| Crystal | Space group | Case | Method | Remark | Result | experimental value |
|---|---|---|---|---|---|---|
| VW7 | P4/mmm | - | PBEsol+DMFT | - | largest lasting moment of a d shell in the paramagnet 0.000 μB; largest instantaneous moment of a d shell 1.780 μB; mass enhancement of the quasiparticles 1.040 | - |
| Ba4Ge3O10 | I4/mmm | - | rigid-ion Morse (force field) | without LO-TO splitting | highest zone-center phonon frequency 718 cm-1 | - |
| tetragonal zirconium cobalt nickel silicide (ZrCoNiSi<sub>2</sub>) | I-4m2, no. 119 | - | r2SCAN+SOC | - | net magnetic moment 0.26 μB/atom | - |
| Nb5Mo | Cmmm | -3.6% uniaxial strain along [010] | MACE-MPA-0 (machine-learned potential) | - | lowest optical phonon at the zone centre (negative if imaginary) 129.7 cm⁻¹ | - |
| rhombohedral beryllium cadmium zinc telluride (BeCd<sub>2</sub>ZnTe<sub>4</sub>) | R3m, no. 160 | - | DFT (PBEsol) | - | bulk modulus 46 GPa | - |
| stannite-type Cu<sub>2</sub>ZnSiTe<sub>4</sub> | - | - | r2SCAN0 | - | calculated band gap 1.80 eV | band gap = 1.47 eV (stannite, 300 K, direct) |
| orthorhombic hafnium tantalum niobium carbide (HfTa<sub>2</sub>NbC<sub>4</sub>) | Pmm2, no. 25 | on the lattice of HfTa2VC4 | DFT (PBEsol) | - | electron-phonon coupling constant λ 0.606; electrons' mean free path at 300 K 5.881 nm | - |
| monoclinic LaSc<sub>2</sub>H<sub>3</sub>At<sub>6</sub> | Cm, no. 8 | - | DD-RSH-CAM | - | calculated band gap 3.05 eV | - |
| CaF2 | Pnma | - | optB88-vdW | - | volume 12.5 Å³/atom | CaF2 (Fm-3m): volume = 13.58 Å³/atom (diffraction) |
| monoclinic AsSe<sub>2</sub> | C2/m, no. 12 | - | rVV10 | - | calculated band gap 0.48 eV | - |
| TaAu3Zn2 | P4/mmm | - | DFT (r2SCAN) | - | resistivity times mean free path, ρλ (along c) 17.49 10⁻¹⁶ Ω m² | - |
| monoclinic yttrium scandium indium nitride (YSc<sub>3</sub>In<sub>2</sub>N<sub>6</sub>) | P2/m, no. 10 | - | hybrid DFT (HSE06) | - | formation energy -1.22 eV/atom | - |
| TiIrRuAl6 | P4mm | - | hybrid DFT (HSE06) | doubtful: it includes the strain energy of another functional's geometry | formation energy -0.54 eV/atom | - |
| trigonal SnGe<sub>4</sub>Pb | P3m1, no. 156 | - | DFT (PBEsol) | metallic, and in good metals electrons carry most of the heat; the lattice part leaves out scattering by electrons, so may be too high | lowest optical phonon at the zone centre (negative if imaginary) 32.14 cm⁻¹; mean lattice thermal conductivity at 300 K 9.355 W/(m K); lattice thermal conductivity across the c axis at 300 K 10.23 W/(m K); lattice thermal conductivity along the c axis at 300 K 7.607 W/(m K); mean lattice thermal conductivity at 300 K with a single isotope of each element 9.745 W/(m K) | - |
| anhydrite (anhydrous calcium sulfate) | Cmcm, no. 63 | +0.8% uniaxial strain along [100] | DFT (PBEsol) | without LO-TO splitting | highest zone-center phonon frequency 1124 cm-1 | unstrained CaSO4 (Cmcm): highest zone-centre phonon = 1160 cm⁻¹ (Raman) |
| monoclinic molybdenum diphosphide | C2/m, no. 12 | - | HISS | - | bulk modulus 214 GPa | MoP2 (Cmc21): bulk modulus = 238 GPa (equation-of-state fit to compression data) |
| tetragonal intermetallic Ir<sub>5</sub>Ni | P4/mmm, no. 123 | - | HISS | - | density of states within about 0.4 eV of the Fermi level 0.589 states/eV per atom | - |
| NaH2N | P-421m | -1% biaxial strain in the (001) plane | r2SCAN+D3(BJ) | - | volume 9.2 Å³/atom | unstrained NaH2N (Fddd): volume = 11.79 Å³/atom (diffraction) |
| orthorhombic intermetallic V<sub>4</sub>Pd | Fmmm, no. 69 | - | PET-OMat-S (machine-learned potential) | - | volume 13.9 Å³/atom | - |
| Ni2Al | Cmc21 | - | PET-MAD-S 1.6 (machine-learned potential) | without LO-TO splitting | highest zone-center phonon frequency 374 cm-1 | - |
| L12 PtCu<sub>3</sub> | - | -1.2% biaxial strain in the (001) plane | r2SCAN-L | doubtful | mean Fermi velocity 5.904 10⁵ m/s | - |
| monoclinic strontium gold oxide (SrAuO<sub>2</sub>) | C2/m, no. 12 | - | SCAN0 | - | calculated smallest direct gap 4.039 eV | - |
| rhombohedral yttrium aluminum gallium nitride (YAl<sub>2</sub>Ga<sub>2</sub>N<sub>5</sub>) | R3m, no. 160 | - | DFT (PBEsol) | without LO-TO splitting | highest zone-center phonon frequency 769 cm-1 | - |
| Au4Zn2Al | I4/mmm | - | MACE-MPA-0 (machine-learned potential) | - | volume 17.6 Å³/atom | - |